First-principles data

## MnTi6S12 in C2/m
DFT (r2SCAN) results
formation energy: -1.51 eV per atom

## KCaCrBr6 in P-31c, trigonal
r²SCAN+U+rVV10 results
field gradient Vzz (Br): 24.6 ×10²¹ V/m²
field gradient's asymmetry (Br): 0.42
quadrupole coupling size (Br): 184 MHz
highest NQR line (Br): 94.6 MHz

## Ba(VO)2(PO4)2 in P21/c
r²SCAN+U results
volume: 13.1 Å³ per atom
lab value: volume 13.01 Å³/atom (diffraction)

## Ba2Ru2Ge2C in C2/m, monoclinic
DFT (r2SCAN) results
remark: metallic, and in good metals electrons carry most of the heat
bulk over shear modulus: 1.82
longitudinal sound speed: 4.00 km/s
transverse sound speed: 2.25 km/s
mean sound speed: 2.50 km/s
Debye temperature: 262 K
minimum lattice thermal conductivity: 0.58 W/(m K)

## Y2Mn2B2C in C2/m
DFT (r2SCAN) results
field gradient Vzz (B): 1.05 ×10²¹ V/m²
field gradient's asymmetry (B): 0.89
quadrupole coupling size (B): 1.03 MHz
highest NQR line (B): 0.582 MHz
field gradient Vzz (C): -2.03 ×10²¹ V/m²
field gradient's asymmetry (C): 0.52

## La3YSb3 in C2, monoclinic
r²SCAN+rVV10 results
states at the Fermi level per eV per atom of its element (La 5d): 1.56
states at the Fermi level per eV per atom of its element (La 4f): 0.16
states at the Fermi level per eV per atom of its element (Y 4d): 1.46
states at the Fermi level per eV per atom of its element (Sb 5s): 0.010
states at the Fermi level per eV per atom of its element (Sb 5p): 0.17

## AuCu3-type LaSn3
DFT (r2SCAN) results
plasma frequency: 7.19 eV
rms Fermi velocity: 9.39 ×10⁵ m/s
resistivity times mean free path: 9.71 ×10⁻¹⁶ Ω m²

## C4H5CoN9 in P21/c
r²SCAN+rVV10 shifted to the HSE06 gap results
refractive index at long wavelengths: 1.91
electronic permittivity: 3.67
refractive index at 589 nm: 1.99
birefringence at long wavelengths: 0.236
birefringence at 589 nm: 0.262
Abbe number: 16